DFT results

Task: estimate the WC result for ZnInAsSe (space group R3m) (+4.5% biaxial strain in the (0001) plane).
Answer: strain-induced change in total energy 33.32 meV per atom and avg. in-plane stress (+ = tension) 4.503 GPa

Q: What does DFT-LDA give for Li2BaGeSTeSe2 (space group Cm)?
A: The mean atomic volume is 24.9 Å^3/atom.

Task: estimate the DFT (PBEsol) result for the hafnium vanadium boride Hf2VB6 (space group P6/mmm).
Answer: minimum optical phonon frequency ω_min at the Γ point (imaginary modes negative) 196.4 cm⁻¹

Task: estimate the M06-SX result for Au2GeSe3 (space group Cmc2_1) (+1.5% biaxial strain in the (100) plane).
Answer: calculated bandgap 1.76 eV

Experiment gives Sb (R-3m) at ambient pressure a volume of 30.21 Å³/atom (299 K, diffraction).
Task: estimate the SevenNet-l3i5 (machine-learned potential) result for bcc antimony (at 1 GPa).
Answer: mean atomic volume 26.9 Å^3/atom

Task: estimate the HSE12 result for Rb2KCu3Sb2 (space group R-3m).
Answer: calculated bandgap 2.08 eV

Q: What does HSE03 give for the calcium scandium silver sulfide Ca2ScAgS4 (space group P2/m) (+2.4% uniaxial strain along [100])?
A: The calculated bandgap is 1.33 eV.

Q: What does PET-OMat-S (machine-learned potential) give for the cobalt nickel silicide CoNiSi2 (space group Pmc2_1) (-1% biaxial strain in the (001) plane)?
A: The strain-induced change in total energy is 2.000 meV per atom and the avg. in-plane stress (+ = tension) is -2.692 GPa.

Task: estimate the r²SCAN+D3(BJ) result for intermetallic Pd2AgCu3 (space group P4/mmm).
Answer: mean atomic volume 13.3 Å^3/atom

Q: What does HSE06 hybrid DFT give for the cesium silver thallium selenide CsAg2TlSe2 (space group P-3m1)?
A: The me* is 0.12 m0.

Task: estimate the r2SCAN meta-GGA result for intermetallic Nb3Cr2Mo4 (space group P-3m1) (on the lattice of Nb3W2Mo4) (remark: doubtful).
Answer: density of states within about 0.2 eV of the Fermi energy 0.656 states/eV per atom

Task: estimate the HSE06+D3(BJ) result for NbW3S3Se5 (space group P3m1) (remark: doubtful: it includes the strain energy of another functional's geometry).
Answer: formation energy from the elements -0.81 eV per atom

Task: estimate the HSE06 hybrid DFT result for intermetallic MgZrPd2 (space group P6_3/mmc).
Answer: mean atomic volume 17.8 Å^3/atom

Task: estimate the r2SCAN meta-GGA result for intermetallic NbW4V5 (space group P4/mmm) (on the lattice of NbW4Mo5).
Answer: density of states within about 0.2 eV of the Fermi energy 1.105 states/eV per atom

Task: estimate the HSE06 hybrid DFT result for GeH2Cl2 (space group C2/m).
Answer: calculated smallest direct gap 3.998 eV

Q: What does HSE06 hybrid DFT give for the bismuth gallium chloride BiGaCl6 (space group R-3)?
A: The calculated bandgap is 3.52 eV.